First-principles data

1. epsilon-Cu3Sn (space group Pmmn), -3.6% biaxial strain in the (010) plane: HISS lowest optical phonon frequency at Γ (imaginary shown as negative) 92.59 cm-1
2. GeO8Ti3 (space group Pmmm): mBJ calculated Eg (direct) 2.657 eV
3. wurtzite InP, -2.4% strain along [11-20], no Poisson relaxation: MACE-MPA-0 (machine-learned potential) (remark: without LO-TO splitting) highest optical phonon frequency at Γ 325 cm-1 [lab value: InP (F-43m): highest zone-centre phonon = 304 cm⁻¹ (at room temperature, by Raman scattering, on a single crystal)]
4. LiSe2Y (space group I41/amd): HSE06 formation energy -1.9 eV per atom
5. GaKSe4Zn2 (space group I-4): r2SCAN atomic volume 27 Å3/atom
6. Sc2GeSe (space group R-3m): LDA D(E) averaged from about 0.2 eV below to about 0.2 eV above EF 0.252 states/eV per atom, average Fermi velocity 5.037 10⁵ m/s
7. AlCTi2 (space group R3m): r2SCAN a-axis lattice constant 3.048 Å, cell parameter along the c axis 20.68 Å, crystal density 4.034 g cm⁻³, mean nearest-neighbor separation 2.297 Å, average distance d_avg from C to the 6 nearest atoms 2.100 Å [lab value: AlCTi2 (P63/mmc): density = 4.11 g/cm³ (theoretical density from lattice parameters)]
8. CdAl4As4S (space group R3m), +1.5% biaxial strain in the (0001) plane, other dimensions held: r²SCAN0 calculated energy band gap 3.2 eV
9. Ti2Se3 (space group R-3c), -0.5% biaxial strain in the (0001) plane: OFR2 D(E) averaged from about 0.2 eV below to about 0.2 eV above EF 0.741 states/eV per atom, ΔE vs. the undeformed cell 0.507 meV per atom, mean biaxial stress (tension positive) -0.601 GPa
10. Heusler AlCu2Ti, (110) plane strained biaxially by +1%: PBEsol D(E) averaged from about 0.2 eV below to about 0.2 eV above EF 0.429 states/eV per atom, average Fermi velocity 4.917 10⁵ m/s, ΔE vs. the undeformed cell 2.350 meV per atom, mean biaxial stress (tension positive) 2.807 GPa
11. Pd3Ag (space group Pm-3m), -0.75% biaxial strain in the (001) plane: PBEsol D(E) averaged from about 0.2 eV below to about 0.2 eV above EF 1.025 states/eV per atom, ΔE vs. the undeformed cell 0.890 meV per atom, mean biaxial stress (tension positive) -1.284 GPa
12. ordered Sc0.8Al0.2N (space group Immm): PBEsol formation energy -1.9 eV per atom
13. Zr4Si3Ge5 (space group Cm): PET-MAD-S 1.6 (machine-learned potential) atomic volume 18 Å3/atom
14. AlAsB3P3 (space group Pm): r²SCAN+rVV10 hole effective mass (harmonic mean over directions) 0.354 m_e
15. As3Ga3InN (space group Pmm2): HSE06 (remark: doubtful) calculated Eg (direct) 0.247 eV
16. ordered K0.5Li2.5Bi (space group P3m1): PET-OMat-S+D3(BJ) (machine-learned potential) formation energy -0.5 eV per atom